DFT results

Cd4Zn4S5Se3 in P3m1
functional: DFT-PBEsol
remark: without LO-TO splitting
highest optical phonon frequency at Γ: 331 cm^-1

boron nitride (BN) in P-6m2
functional: rVV10
remark: without LO-TO splitting
highest optical phonon frequency at Γ: 1329 cm^-1
measured: BN (hexagonal, AA' stacking, P63/mmc): highest zone-centre phonon = 1366 cm⁻¹ (Raman spectroscopy)

InAl3As4 in Pmm2, at the lattice parameters of InAl3P4
functional: DFT-PBEsol
remark: without LO-TO splitting
highest optical phonon frequency at Γ: 416 cm^-1

RuPtO4 in Cmmm, +2.4% (001) biaxial strain, out-of-plane dimension fixed
functional: DFT-PBEsol
remark: without LO-TO splitting
highest optical phonon frequency at Γ: 655 cm^-1

RuSi2 in P4/mmm
functional: DFT (r2SCAN)
remark: without LO-TO splitting
highest optical phonon frequency at Γ: 569 cm^-1

MgPdInSn in P3m1
functional: DFT-PBEsol
remark: without LO-TO splitting
highest optical phonon frequency at Γ: 232 cm^-1

wurtzite boron phosphide, uniaxial [0001] strain of -3.6%
functional: DFT (r2SCAN)
remark: without LO-TO splitting
highest optical phonon frequency at Γ: 862 cm^-1
measured: unstrained BP (zinc blende, F-43m): highest zone-centre phonon = 794 cm⁻¹ (300 K, Raman scattering)

SrAgPO4 in I-4
functional: DFT (r2SCAN)
remark: without LO-TO splitting
highest optical phonon frequency at Γ: 1008 cm^-1